Simulation summary

formula	symmetry	system	theory	result	measured
Co4CuNiAl2	Cmmm	-	r2SCAN	N(E) within ~0.2 eV of E_F 0.444 states/eV per atom; spin polarization P close to the Fermi level -32.35 %; highest spin magnetic moment among all atomic sites 1.482 μ_B	-
PtB	Cmcm	on the lattice of NiB	PBEsol	N(E) within ~0.2 eV of E_F 0.171 states/eV per atom; mean Fermi velocity ⟨v_F⟩ 8.907 10⁵ m/s	-
L10 FePt	P4/mmm	-	PBEsol	N(E) within ~0.2 eV of E_F 0.635 states/eV per atom; mean Fermi velocity ⟨v_F⟩ 5.078 10⁵ m/s; spin polarization P close to the Fermi level -36.41 %; highest spin magnetic moment among all atomic sites 2.819 μ_B	ordered moment = 2.8 μB (for Fe, by neutron diffraction, on a bulk sample)
RhCu5	P-3m1	-	rev-vdW-DF2	N(E) within ~0.2 eV of E_F 0.551 states/eV per atom	-